First-principles data

r2SCAN meta-GGA run on lutetium carbide Lu3C2 (P-3m1, no. 164), on the lattice of Y3C2 finished: DOS within ~0.2 eV of EF = 0.265 states/eV per atom, ħω_p (directional average) = 1.988 eV, Drude ħω_p (ab-plane component) = 2.427 eV, Drude plasma frequency for light polarized along c = 0.289 eV, orientationally averaged ρλ figure of merit = 44.85 10⁻¹⁶ Ω m², in-plane ρ0 × λ (⊥ c) = 30.14 10⁻¹⁶ Ω m²
MACE-MPA-0 (machine-learned potential) run on Sr2Fe2OSe2F2 (I4/mmm, no. 139), at 4 GPa (remark: without LO-TO splitting) finished: highest optical phonon frequency at Γ = 440 cm-1
HSE06 hybrid DFT run on gold vanadium telluride Au3VTe4 (P-43m, no. 215) finished: calculated energy band gap = 1.02 eV
PET-OMat-S (machine-learned potential) run on ordered Al0.5Ga0.5Pt (I4/mmm, no. 139) finished: elastic constant C11 = 219.7 GPa, elastic constant C12 = 120.8 GPa, elastic constant C13 = 171.4 GPa, elastic constant C33 = 167.9 GPa, elastic constant C44 = 49.65 GPa
HSE06 hybrid DFT run on GeSn2Te2Se (C2, no. 5) finished: electron effective mass = 0.15 m_0
optPBE-vdW run on PdGeS4 (P2/m, no. 10), on the lattice of PdGeSe4 finished: calculated energy band gap = 0.40 eV
r2SCAN meta-GGA run on Ba2HgTe2F2 (P-4m2, no. 115) finished: directional harmonic mean hole mass ⟨1/mh*⟩⁻¹ = 0.607 m_0
GFN1-xTB (tight binding) run on rhombohedral MoS2, at 1 GPa (remark: doubtful: it relaxed to a cell whose proportions differ from the given one's by over 8%; without LO-TO splitting) finished: highest optical phonon frequency at Γ = 407 cm-1 [observed: MoS2 (P63/mmc) at ambient pressure: highest zone-centre phonon 470 cm⁻¹ (300 K, infrared reflectivity)]
DFT (PBEsol) run on ordered Ga0.5Al0.5O (R-3m, no. 166) finished: DOS within ~0.2 eV of EF = 0.023 states/eV per atom
rVV10 run on SnGe5P6 (Cm, no. 8), at 1.5 GPa finished: DOS within ~0.4 eV of EF = 0.100 states/eV per atom
DFT (PBEsol) run on titanium molybdenum indium carbide TiMoInC (P-6m2, no. 187) finished: elastic constant C33 = 290.0 GPa, elastic constant C44 = 103.2 GPa, Poisson's ratio νH in the Hill approximation = 0.238, longitudinal sound velocity vl (polycrystalline) = 6.266 km s⁻¹, S-wave velocity of the polycrystalline material = 3.676 km s⁻¹, Debye characteristic temperature from elastic data = 499.4 K
r2SCAN meta-GGA run on intermetallic TiIrCoAl (F-43m, no. 216) finished: net magnetic moment μ = 0.25 Bohr magnetons per atom
vdW-DF2 run on Si (Ia-3, no. 206), -0.5% biaxial strain in the (111) plane finished: strain energy = 0.530 meV atom⁻¹, mean in-plane normal stress in the tension-positive convention = -0.861 GPa
DFT (PBEsol) run on scandium zirconium germanide ScZr3Ge2 (P-4m2, no. 115) finished: cell volume per atom = 19.4 Å3/atom
PET-OMat-S (machine-learned potential) run on intermetallic NbV2 (Fd-3m, no. 227) finished: longitudinal sound velocity vl (polycrystalline) = 5.589 km s⁻¹, S-wave velocity of the polycrystalline material = 2.358 km s⁻¹, Debye characteristic temperature from elastic data = 319.8 K
r2SCAN meta-GGA run on MgZn4Se4Te (Imm2) finished: static dielectric constant = 9.2
DFT (PBEsol) run on intermetallic Ti2VSn (P4/mmm, no. 123) finished: formation enthalpy = -0.27 eV/atom
SevenNet-l3i5 (machine-learned potential) run on intermetallic IrCo2Al2Ga (I4/mmm, no. 139) finished: B0 = 191 GPa
DFT (PBEsol) run on hafnium niobium molybdenum carbide HfNbMo2C4 (Pmm2, no. 25) finished: cell volume per atom = 10.8 Å3/atom
HSE06 hybrid DFT run on gallium aluminum nitride GaAl2N3 (Immm, no. 71), -1.6% uniaxial strain along [010] finished: calculated minimum direct band gap = 4.201 eV [observed: GaAl2N3 (alloy, P63mc): band gap 4.87 eV (film, optical transmittance and reflectance)]
PET-OMAD-S (machine-learned potential) run on intermetallic Ta3W4Ti (Pmm2, no. 25) finished: lowest zone-center optical phonon frequency (negative if imaginary) = 97.21 cm-1
r2SCAN meta-GGA run on CoSnCl5F (P1, no. 1), at 2 GPa finished: net magnetic moment μ = 0.38 Bohr magnetons per atom
evGW0@r²SCAN run on 4H-SnS2 (P63mc), +3% biaxial strain in the (0001) plane finished: calculated minimum direct band gap = 2.342 eV [observed: unstrained SnS2 (CdI2 type, P-3m1): smallest direct gap 2.88 eV (single crystal, forbidden direct transitions, optical absorption)]
RS-DDH run on KLaGeF6 (P3, no. 143) finished: calculated minimum direct band gap = 8.731 eV